SnGeSe₄, 2D form; SCAN; CBM depth below vacuum 5.55 eV
Li2TaNbO6 [R-3], +2% biaxial strain in the (0001) plane, other dimensions held; DFT-PBE; mean distance to the closest neighbouring atom 2.024 Å; min. Ta–1NN distance 2.010 Å; d_max from Ta to its first coordination shell 2.010 Å
Zr₂TiHfO₈ [P4̄2m, #111], uniaxial strain ε = -3% along [001]; DFT-PBEsol; unit cell dimension a 5.089 Å; unit-cell edge length c 4.876 Å; ρ 7.060 g/cc; mean distance to the closest neighbouring atom 1.966 Å; min. Hf–1NN distance 2.026 Å; d_max from Hf to its first coordination shell 2.361 Å
ZnMg₇O₈ [P2/m, #10]; mBJ; calculated direct band gap 5.747 eV
AlBN₂ [P6̄2m, #189]; rev-vdW-DF2; calculated band-gap energy 2.55 eV
ScNbO₄ (scandium niobate) [P4̄m2, #115]; LAK; hole conductivity effective mass (directional harmonic mean) 1.335 m_0
LaLuO₃ (lanthanum lutetium oxide) [P3m1, #156]; DFT-PBE; mean atomic volume 14.6 Å³ per atom
zincblende SnGe; PET-OMAD-S (machine-learned potential); bulk modulus 49 GPa
Cs2RbNiF6 [C2/m]; PBE+U; largest local magnetic moment (spin contribution) 2.330 μB
2H-WSSe [P63mc]; DFT-r2SCAN; electron effective mass 0.47 m_0
PbSnO₃ (lead metastannate) [Amm2, #38]; DFT-PBE; ρ 8.688 g/cc; mean distance to the closest neighbouring atom 2.124 Å; unit cell dimension a 4.123 Å; lattice constant b 5.857 Å; unit-cell edge length c 5.919 Å; average Sn-site bond length (6 nearest neighbors) 2.086 Å; vs experiment: PbSnO3 (phase not stated): density = 8.1 g/cm³
Nb₃Sb [Pm3̄n, #223], uniaxial strain ε = +1.6% along [001]; DFT-PBE; mean atomic volume 18.6 Å³ per atom; vs experiment: unstrained Nb3Sb (Pm-3n): volume = 18.19 Å³/atom (diffraction)